Computed values

We ran r²SCAN on Sc<sub>4</sub>Nb<sub>4</sub>F<sub>27</sub> [P-1, triclinic] (remark: the magnetic order is undecided) and found that its net magnetic moment is 0.09 μB per atom.
We ran r2SCAN+rVV10 on monoclinic InCs₂BTe₅ [Pc] and found that its share of the equilibrium shape on its main form of face is 36 %.
When SbS2 [C2/m] is calculated with r2SCAN+rVV10, harmonic, the lowest optical phonon at Γ (negative if imaginary) by r2SCAN is 45 cm⁻¹, the highest phonon at Γ without the LO shift by r2SCAN is 479 cm⁻¹, the lowest phonon among the waves that double the cell (negative if imaginary) by r2SCAN is -41 cm⁻¹, the most imaginary phonon (negative, or 0 if there is none) by r2SCAN is -41 cm⁻¹ and the top of the phonon spectrum by r2SCAN is 479 cm⁻¹.
When AsP3S6 [P21/m] is calculated with HSE06+D3, the volume is 22.2 Å³ per atom.
When AgIn<sub>5</sub>Se<sub>8</sub> [F-43m, cubic] is calculated with HSE06, the theoretical band gap is 0.16 eV. Measurements on AgIn5Se8 (P-42m) find a band gap of 1.1 eV (polycrystal, UV-vis absorption edge).
When NaSbTe<sub>2</sub> [Fd-3m, cubic] is calculated with DD-RSH-CAM with spin-orbit coupling, the theoretical excess of the least direct gap over the band gap by DD-RSH-CAM is 0.15 eV.
We ran r²SCAN on Tb2Ni2Zn [Immm] and found that its shear modulus is 33 GPa and its Young's modulus is 90 GPa.
We ran r²SCAN on Zr<sub>2</sub>O<sub>3</sub>(OH)<sub>2</sub> [P2<sub>1</sub>/c, monoclinic] and found that its density is 4.95 g/cm³, its energy above competing phases is 33 meV/atom and its cohesive energy is 6.17 eV/atom.
We ran r²SCAN on Hf<sub>29</sub>TiO<sub>32</sub>N<sub>18</sub> [Cm, monoclinic] and found that its bulk modulus is 197 GPa.
When Mo3Si4 [I4/mmm] is calculated with r²SCAN, the shear modulus is 175 GPa and the Young's modulus is 418 GPa.
We ran r²SCAN on Ni<sub>6</sub>GaTe<sub>2</sub> [Cmmm, orthorhombic] and found that its bulk modulus is 112 GPa.
We ran r²SCAN on C14 Laves phase ScTc2 [P63/mmc] and found that its net magnetic moment is 0.00 μB per atom.